First-principles data

Compound; Symmetry; Case; experiment; Functional; Remark; Result
alpha-W2La2O9; -; substitutional gadolinium on the lanthanum site (Gd_La) (site 1 of 2), 1 in 4; -; PBEsol; -; "cell length a 6.924 Å; lattice parameter b 7.189 Å; lattice constant c 7.373 Å; average distance from the dopant site to its 9 nearest neighbors 2.511 Å; per-atom volume change ΔV/V0 -1.060 %"
rhombohedral Al3PtIrMo3; R3, no. 146; -; -; r2SCAN; -; "cell length a 6.935 Å; lattice constant c 8.634 Å"
hexagonal WO3; P6/mmm; Pt substituting for W, 11.1% Pt; -; r2SCAN; -; "cell length a 7.384 Å; lattice constant c 3.793 Å; average distance from the dopant site to its 6 nearest neighbors 1.917 Å; per-atom volume change ΔV/V0 -0.084 %"
orthorhombic Sn3Ag12Au; Amm2, no. 38; -; -; r2SCAN; -; "cell length a 4.814 Å; lattice parameter b 11.96 Å; lattice constant c 10.24 Å"
tetragonal Zn2AgBO4; I-42m, no. 121; -; -; r2SCAN; -; "cell length a 4.761 Å; lattice constant c 7.361 Å; ρ 6.238 g/cc; mean nearest-neighbour (NN) spacing 1.722 Å; separation of the closest pair of atoms 1.488 Å"
orthorhombic Al3Ni2U; Cmmm, no. 65; substitutional lanthanum on the uranium site (La_U), 1 in 6; -; PBEsol; -; "cell length a 5.159 Å; lattice parameter b 8.931 Å; lattice constant c 4.002 Å; average distance from the dopant site to its 18 nearest neighbors 3.217 Å; per-atom volume change ΔV/V0 1.526 %"
tetragonal AuMnY2C; P4/mmm, no. 123; -; -; r2SCAN; -; "cell length a 4.952 Å; lattice constant c 3.902 Å"
Sn7Ge6Si3; P3m1; As substituting for Sn (site 5 of 7), 1 in 21; -; r2SCAN; -; "cell length a 4.236 Å; lattice constant c 28.08 Å; average distance from the dopant site to its 4 nearest neighbors 2.582 Å; per-atom volume change ΔV/V0 -0.591 %"
hexagonal Pb3AgLa5; P6_3/mcm, no. 193; substitutional barium on the lanthanum site (Ba_La) (14-fold site), 1 in 20; -; r2SCAN; -; "cell length a 9.847 Å; lattice constant c 7.074 Å; average distance from the dopant site to its 14 nearest neighbors 3.816 Å; per-atom volume change ΔV/V0 1.133 %"
tetragonal Ta5HfC6; P4/mmm, no. 123; substitutional chlorine on the carbon site (Cl_C) (site 3 of 4), 1 in 24; -; r2SCAN; -; "cell length a 3.193 Å; lattice constant c 13.56 Å; average distance from the dopant site to its 6 nearest neighbors 2.460 Å; per-atom volume change ΔV/V0 1.895 %"
CrB-type YSi; -; substitutional indium on the silicon site (In_Si), 1 in 16; -; r2SCAN; -; "cell length a 4.304 Å; lattice parameter b 10.63 Å; lattice constant c 3.871 Å; average distance from the dopant site to its 2 nearest neighbors 2.665 Å; per-atom volume change ΔV/V0 1.859 %"
tetragonal GaAuNiPt; P4mm, no. 99; -; -; r2SCAN; -; "cell length a 2.878 Å; lattice constant c 6.851 Å; ρ 15.23 g/cc; mean nearest-neighbour (NN) spacing 2.550 Å; mean interatomic distance between nickel and its 13 nearest neighbouring atoms 2.698 Å"
cubic Ni2Ti4O; Fd-3m, no. 227; -; a = 11.328 Å (X-ray and neutron powder diffraction); r2SCAN; -; cell length a 11.28 Å
Na4AgI5; R-3m; -; -; HSE06; -; "cell length a 4.539 Å; lattice constant c 55.52 Å"
cubic RuBa2LiO6; Fm-3m, no. 225; substitutional silver on the lithium site (Ag_Li), 1 in 4; -; r2SCAN; -; "cell length a 8.128 Å; average distance from the dopant site to its 6 nearest neighbors 2.157 Å; per-atom volume change ΔV/V0 2.490 %"
tetragonal SnPd4Mg5; P4/mmm, no. 123; substitutional calcium on the magnesium site (Ca_Mg) (site 3 of 3), 1 in 20; -; r2SCAN; -; "cell length a 3.144 Å; lattice constant c 17.75 Å; average distance from the dopant site to its 4 nearest neighbors 2.934 Å; per-atom volume change ΔV/V0 1.465 %"
rhombohedral Ti3Ta5C8; R3m, no. 160; substitutional silicon on the carbon site (Si_C) (site 8 of 8), 12.5% Si; -; r2SCAN; -; "cell length a 3.110 Å; lattice constant c 65.81 Å; average distance from the dopant site to its 6 nearest neighbors 2.799 Å; per-atom volume change ΔV/V0 6.641 %"
Fe3Rh4Cu; P4/mmm; Cd substituting for Cu, 1 in 4; -; PBEsol; -; "cell length a 4.199 Å; lattice constant c 5.958 Å; average distance from the dopant site to its 8 nearest neighbors 2.648 Å; per-atom volume change ΔV/V0 1.887 %"
monoclinic SnFeLaSrO6; Pc, no. 7; -; -; HSE06; not the ground state; "cell length a 5.627 Å; lattice parameter b 5.675 Å; lattice constant c 9.748 Å"
tetragonal Ni3Pd4VGe4; P-4m2, no. 115; substitutional lithium on the nickel site (Li_Ni) (site 3 of 3), 1 in 12; -; r2SCAN; -; "cell length a 3.608 Å; lattice constant c 12.92 Å; average distance from the dopant site to its 8 nearest neighbors 2.491 Å; per-atom volume change ΔV/V0 0.188 %"
trigonal Ni5Pd7Co2; P3m1, no. 156; substitutional silver on the nickel site (Ag_Ni) (site 5 of 5), 6.67% Ag; -; r2SCAN; -; "cell length a 2.686 Å; lattice constant c 29.69 Å; average distance from the dopant site to its 12 nearest neighbors 2.700 Å; per-atom volume change ΔV/V0 1.245 %"
W; Pm-3n; Si substituting for W (12-fold site), 1 in 32; -; r2SCAN; -; "cell length a 5.038 Å; average distance from the dopant site to its 12 nearest neighbors 2.786 Å; per-atom volume change ΔV/V0 -0.896 %"
Ti5P3; P63/mcm; -; a = 7.223, c = 5.094 Å (Mn5Si3 type, single crystal); r2SCAN; -; "cell length a 7.263 Å; lattice constant c 5.049 Å"
monoclinic TaBiBa2O6; C2/m, no. 12; substitutional lithium on the bismuth site (Li_Bi), 1 in 4; -; r2SCAN; -; "cell length a 10.36 Å; lattice parameter b 5.940 Å; lattice constant c 5.991 Å; average distance from the dopant site to its 6 nearest neighbors 2.327 Å; per-atom volume change ΔV/V0 -3.571 %"